Crystal	Symmetry	System	Theory	Remark	Result	experimental value
orthorhombic In3AlN4	Pmn21	neutral indium-on-aluminum antisite defect, 32-atom cell, from the pure elements	MACE-MPA-0 (machine-learned potential)	-	formation energy 2.54 eV	-
NbVSi	Pnma	(001) surface, 3.9 Å film	r²SCAN	-	electron work function 4.39 eV	-
orthorhombic Fe3B (triiron boride)	Pnma	-	GGA-PBEsol	-	cell volume per atom 9.2 Å3/atom	-
tetragonal Ru2Co3Al5	P4/mmm	neutral aluminum-on-cobalt antisite defect (8-fold site), 40-atom cell, from the pure elements	GGA-PBEsol	-	formation energy 1.09 eV	-
Mg2TiO4	Pbam	neutral Ti vacancy, 28-atom cell	HSE12s	-	theoretical widest band gap in the vicinity of the Fermi level 1.279 eV; theoretical E_LUMO − E_HOMO 0.782 eV; cell spin magnetic moment 4 Bohr magnetons; maximum local spin moment 0.734 Bohr magnetons	-
monoclinic ZrSn3Se8	P2/m	-	r2SCAN+D3(BJ)-ATM	-	formation enthalpy -0.67 eV per atom	-
ZrSnTe4	Cmc21	sheet, 1 layer	r2SCAN+D3(BJ)	-	hole effective mass (harmonic mean over directions) 0.512 mₑ	-
monoclinic Fe2Pd8Sb(001)	C2/m	11.8 Å film	r²SCAN	-	net magnetic moment μ 0.77 μB per atom	-
tetragonal YRhInGa4	P4/mmm	-	TASK	-	DOS within ~0.4 eV of EF 0.254 states/eV per atom	-
trigonal Pt3CuAl6(11-20)	P3m1	4.2 Å film	HSE03	-	theoretical Eg 0.00 eV	-
monoclinic W3Mo	C2/m	neutral tungsten vacancy (site 3 of 3), 32-atom cell, Mo-rich	AM05	doubtful: it includes the strain energy of another functional's geometry	formation energy 3.84 eV	-
tetragonal Ca3Y(100)	P4/nmm	9.4 Å film	HISS	doubtful: it includes the strain energy of another functional's geometry	surface energy per unit area 0.63 J/m^2	-
trigonal BaMgAu2Al2	P-3m1	-	GGA-PBEsol	-	DOS within ~0.2 eV of EF 0.461 states/eV per atom	-
trigonal Ge3N4 (germanium nitride)	P31c	rhenium incorporated on the germanium sublattice (site 2 of 2), 1 in 12	GGA-PBEsol	doubtful: two programs disagree under PBEsol	maximum local spin moment 0.427 Bohr magnetons	-
In8P4As3Sb	P3m1	neutral In-on-As antisite (site 1 of 3), 48-atom cell, from the pure elements	DFT-LDA	doubtful: it includes the strain energy of another functional's geometry	formation energy 1.78 eV	-
antiperovskite Sc3InN	Pm-3m	-	r²SCAN	-	lattice parameter along the a axis 4.463 Å	a = 4.45 Å (powder)
tetragonal ZrTa2NbN4(110)	P4mm	4.4 Å film	r²SCAN	-	electron work function 2.89 eV	-
monoclinic MoVSe2Te2	Pm	sheet, 2 layers	rVV10	-	cleavage energy 0.47 J/m^2	-
tetragonal Hf3Te(110)	I-4	7.9 Å film	r²SCAN	-	DOS within ~0.2 eV of EF 0.770 states/eV per atom	-
TiGeO4	-	(100) film, about 9 Å thick (on the ordered crystal's own axes), with Hf for the outermost Ti	GGA-PBEsol	-	average nearest-neighbor distance 1.870 Å; vertical height h between the lowest and highest atoms 8.377 Å; dNN between a substituted site and the rest of the film 1.912 Å	-
monoclinic Pb2CoWO6 (lead cobalt tungstate)	C2/m	-	SOGGA	not the ground state; doubtful	theoretical widest band gap in the vicinity of the Fermi level 0.743 eV	-
Sr3GeO	Imma	-	r²SCAN	-	CBM effective mass 0.14 mₑ	-
rhombohedral BaZnAl2(11-20)	R-3m	6.5 Å film	AM05	-	DOS within ~0.2 eV of EF 0.563 states/eV per atom	-
ZnBi2F12	-	neutral fluorine vacancy (site 1 of 6) in a sheet, 30-atom cell, from the pure elements	r²SCAN	doubtful: it includes the strain energy of another functional's geometry	formation energy 2.09 eV	-